Computed values

* CdHgSTe(112̄0) (R3m), 8.7 Å film: HSE06 calculated bandgap 1.70 eV
* RuIn3 (P42/mnm), (001) surface, 10.9 Å film: PBE calculated bandgap 0.00 eV
* rock-salt tin telluride(110) (Fm3̄m), 11.3 Å film: LDA calculated bandgap 0.00 eV; vs expt.: bulk SnTe (Fm-3m): band gap 0.2 eV
* SrCaSi (Pnma), (100) surface, 8.1 Å film: HSE06 calculated bandgap 0.57 eV